Calculated properties

ordered Mg₀.₅Zn₀.₅O in P3m1, #156, +2% biaxial strain in the (0001) plane, other dimensions held | LDA | calculated E_gap 1.5 eV [measured: Mg0.5Zn0.5O (alloy, P63mc): band gap 4.5 eV (film)]